Computed values

We ran HSEsol on Zr₅Pt₂Au₃In₃Sn₂ (Imm2) and found that its computed energy gap is 0.88 eV.
We ran DFT (PBEsol) on TlTiSe₂ (P6₃/mmc) and found that its computed energy gap is 0.00 eV.
We ran G0W0 with spin-orbit coupling on ZnGa₂GeN₄ (Pmc2₁) and found that its computed energy gap is 3.29 eV. When ZnGa2GeN4 (alloy, P63mc) is measured, the band gap is 3.02 eV.
When HfIr₆InB (F4̄3m) is calculated with DFT (r2SCAN), the computed energy gap is 0.00 eV.